DFT results

1. NaRhIn₂ (space group #63): DFT (r2SCAN) atomic volume 21.5 Å^3/atom
2. NaTiTaO₅ (space group #15): r2SCAN+U atomic volume 13.5 Å^3/atom
3. Cs₂AuBr₄ (space group #65): r2SCAN+rVV10 atomic volume 37.7 Å^3/atom
4. Tl₈Bi₂O₇ (space group #3), spin-restricted: DFT (r2SCAN) atomic volume 23.1 Å^3/atom
5. Cs2PtAs2 (space group Cmcm): HSEsol atomic volume 33.0 Å^3/atom
6. LaN (space group #62): optB88-vdW atomic volume 18.6 Å^3/atom [observed: LaN (Fm-3m): volume = 18.50 Å³/atom (diffraction)]
7. SrCaPb (space group #62): DFT (r2SCAN) atomic volume 35.7 Å^3/atom [observed: volume = 35.84 Å³/atom (diffraction)]
8. FrFeCoAs2 (space group P4/nmm): DFT (PBE) atomic volume 22.9 Å^3/atom